First-principles data

At the GGA-PBEsol level, La2Rh4CoNiB2 (space group I4/mmm, No. 139) shows a calculated band gap of 0.0 eV.
At the DFT-LDA level, WNbMo4 (space group P-3m1, No. 164) shows a calculated band gap of 0.0 eV.
According to SCAN+rVV10, K2PtP2 (space group Cmcm, No. 63) has a calculated band gap of 0.5 eV.
According to DD-PBE0, HfS3 (hafnium trisulfide) (space group P2_1/m, No. 11) ([010] axis strained uniaxially by -3%) has a calculated band gap of 1.5 eV. In experiments on unstrained HfS3 (monoclinic P2_1/m, P21/m), the band gap is 2.45 eV (single crystal, UV-VIS absorption).
At the r²SCAN level, Heusler ScCu2In (ε_biax = -1% in the (001) plane) shows a calculated band gap of 0.0 eV.
According to HISS+SOC, PdSn2 (space group Pnnm, No. 58) has a calculated band gap of 0.0 eV. As measured, PdSn2 (phase not stated) has a band gap of 0 eV (a metal, no gap).
According to HSE, Ba3Hf2O7 (space group I4/mmm, No. 139) has a calculated band gap of 5.1 eV.
At the GGA-PBEsol level, CaMg6Y (space group P4/mmm) shows a calculated band gap of 0.0 eV.
According to r²SCAN, W8AlGa3 (space group Immm) has a calculated band gap of 0.0 eV.
According to vdW-DF-C09, Cu2GeSSe2 (space group Cmc2_1, No. 36) (remark: doubtful: the gap is so narrow that the bands may be crossed or inverted) has a calculated band gap of 0.1 eV.
At the HSE level, In2BP3 (space group I-4m2, No. 119) (under biaxial strain of -1.5% in the (001) plane, other dimensions fixed) shows a calculated band gap of 1.0 eV.
At the GW (G0W0@HSE06) level, ordered CaSe0.8Te0.2 (space group Immm, No. 71) shows a calculated band gap of 3.4 eV.
According to GGA-PBEsol, AlTlBiAsTe4 (space group P2/m, No. 10) has a calculated band gap of 0.0 eV.
At the optB88-vdW level, Cu3O (space group P-31m, No. 162) shows a calculated band gap of 0.0 eV.
According to r²SCAN, YLuV2O8 (space group I-4, No. 82) has a calculated band gap of 3.1 eV.
At the r²SCAN+D3(BJ)-ATM level, V2Al (space group Cmcm, No. 63) (ε_biax = +1% in the (010) plane) shows a calculated band gap of 0.0 eV.
At the r²SCAN level, B2 cesium hydride shows a calculated band gap of 3.2 eV. Experimentally, CsH (Fm-3m) has a band gap of 4.4 eV (at zero pressure).
At the HSE level, Ba2Bi2O5 (space group P4/mmm) shows a calculated band gap of 0.0 eV.
At the DD-r²SCANH level, Ba2SnPbO6 (space group C2/m, No. 12) ([100] axis strained uniaxially by +2%) shows a calculated band gap of 1.8 eV.
At the HSE12s level, AgCu2InS4 (space group I-42m, No. 121) (lattice fixed to that of AgCu2GaS4) shows a calculated band gap of 0.0 eV.
According to r²SCAN, MgTiRhGa (space group F-43m, No. 216) has a calculated band gap of 0.9 eV.
According to HSE, HfGeN2O (space group I4mm, No. 107) has a calculated band gap of 1.1 eV.
According to TM, AlSbO2 (space group C2/m, No. 12) has a calculated band gap of 0.0 eV.
At the HSE level, Zn2AgInTe4 (space group I-42m) shows a calculated band gap of 1.5 eV.